First-principles data

According to r2SCAN+D3(BJ), C12H12N2Te2 (space group P-1) (at 6 GPa) has a cell volume per atom of 8.9 A^3/atom. As measured, C12H12N2Te2 (P-1) at ambient pressure has a volume of 11.63 Å³/atom (93 K, diffraction).
At the HISS level, NiAu7 (space group I4/mmm) shows a cell volume per atom of 16.6 A^3/atom.